Computed values

We ran r²SCAN on trigonal C1 La8 Pb1 in P$\bar{3}$1m and found that its computed electronic band gap is 0.00 eV.
When Cu3TaTe4 in P-43m is calculated with HSEsol, the heat of formation is -0.37 eV per atom.
When NaBeAlF6 in F-43m is calculated with r²SCAN, the heat of formation is -3.45 eV per atom.
When rhombohedral Ba1 O6 Os1 Rb2 in R$\bar{3}$ is calculated with r²SCAN, the heat of formation is -1.79 eV per atom.
We ran r²SCAN on rhombohedral In1 Ni2 Sb1 Ti2 in R3m and found that its magnetic moment is 0.00 μB per atom.
When monoclinic F4 O1 S1 in C2/c is calculated with r2SCAN+rVV10, the modulus of rigidity is 21 GPa and the Young's modulus E is 52 GPa.
When triclinic In2 Lu2 O12 Zr3 in P1 is calculated with r²SCAN, the cell volume per atom is 12.5 Å³/atom.
We ran r2SCAN+rVV10 on orthorhombic Bi1 Cd2 O6 V1 in Cmc2$_{1}$ and found that its cell volume per atom is 13.8 Å³/atom.
When tetragonal Mn1 Rb1 Se2 in I$\bar{4}$m2 is calculated with r²SCAN, the Se p character at E$_{F}$ is 76 %.
We ran r²SCAN on rhombohedral Ba2 Hf1 O6 Zr1 in R$\bar{3}$m and found that its magnetic moment is 0.00 μB per atom.
When cubic Ir1 Mg1 in Pm$\bar{3}$m is calculated with r²SCAN, the cell volume per atom is 14.8 Å³/atom.
We ran r²SCAN on monoclinic Mo4 O13 Rb2 in C2/m and found that its heat of formation is -2.10 eV per atom.
When monoclinic Ca2 Nb1 O6 Rh1 in P2$_{1}$/c is calculated with r²SCAN, the density is 5.24 g cm⁻³, the ΔE vs. competing phases is 31 meV/atom and the cohesive energy of the solid is 5.96 eV per atom.
When orthorhombic Mn1 Os1 in Pnma (double counting: following, kelvin: 600) is calculated with PBEsol+DMFT at 600 K, the magnetic-ion share of the DMFT DOS at the gap edge where that share is smaller (0 if gapless or if a wide band sets the gap) is 0.0 %.
We ran HSE06 on tetragonal Cs2 Se1 in P4$_{2}$/mnm and found that its computed E$_{g}$ (direct) is 1.93 eV.
When triclinic Cu2 Na1 O4 Rb1 in P$\bar{1}$ is calculated with r2SCAN+rVV10, the density is 4.26 g cm⁻³, the ΔE vs. competing phases is 38 meV/atom and the cohesive energy of the solid is 3.84 eV per atom.
When PdPtSi in I-4m2 is calculated with PBE, the bulk modulus K is 183 GPa.
When triclinic Au2 Cl6 Cu1 Lu1 in P$\bar{1}$ is calculated with r²SCAN, the magnetic moment is 0.00 μB per atom.
When monoclinic Fe1 H2 O4 Si1 in Pm is calculated with r2SCAN+U, the maximum local magnetic moment is 3.40 μB, the magnetic polarization J is 0.00 T and the energetic preference for ferromagnetism over the lowest-lying alternative ordering is -39 meV per magnetic atom.
Measurements on GdCoO3 (Pnma) find a density of 8.397 g/cm³ (perovskite, from unit-cell volume). When perovskite GdCoO$_{3}$ is calculated with r²SCAN, the density is 8.33 g cm⁻³, the ΔE vs. competing phases is -22 meV/atom and the cohesive energy of the solid is 6.00 eV per atom.
Experimentally, Al2 Ca3 O6 (Pa-3) has a formation enthalpy of -3590 kJ/mol, or -3.38 eV/atom (298 K, thermochemical tables). We ran r2SCANh on rhombohedral Al2 Ca3 O6 in R$\bar{3}$c and found that its heat of formation is -3.23 eV per atom.
We ran PBE on monoclinic O5 Se1 U1 in P2$_{1}$/m and found that its computed electronic band gap is 1.80 eV.
When K3 S4 V1 (Pnma) is measured, the volume is 27.56 Å³/atom (diffraction). We ran PBE on orthorhombic K3 S4 V1 in Cmc2$_{1}$ and found that its cell volume per atom is 29.2 Å³/atom.
When orthorhombic Mn2 O5 Sc1 in Cmcm is calculated with r²SCAN, the magnetic moment is 0.00 μB per atom.
We ran PBE on KNa2AuO2 in Pnnm and found that its density is 4.61 g cm⁻³, its ΔE vs. competing phases is -14 meV/atom and its cohesive energy of the solid is 3.15 eV per atom.
We ran r²SCAN on rhombohedral Ba3 La1 Sb3 in R3c and found that its density is 5.53 g cm⁻³, its ΔE vs. competing phases is -26 meV/atom and its cohesive energy of the solid is 3.92 eV per atom.
When monoclinic Cd1 Hg1 O2 in C2/m is calculated with r²SCAN, the modulus of rigidity is 14 GPa and the Young's modulus E is 39 GPa.
We ran PBE on cubic Al1 Hf1 Rh1 V1 in F$\bar{4}$3m and found that its computed E$_{g}$ (direct) is 0.39 eV.
When tetragonal As1 Li3 Se4 in I$\bar{4}$2m is calculated with r²SCAN, the high-frequency dielectric constant ε$_{∞}$ (r2SCAN) is 5.08.
We ran r2SCAN+rVV10 on monoclinic Cr1 O7 P2 in C2 and found that its magnetic moment is 0.20 μB per atom.
When LiTiVO4 in Imma is calculated with r²SCAN, the magnetic moment is 0.00 μB per atom.
When rhombohedral Au2 K3 Na3 S4 in R32 is calculated with HSE06, the computed E$_{g}$ (direct) is 3.70 eV, the density is 3.52 g cm⁻³ and the ΔE vs. competing phases is 26 meV/atom.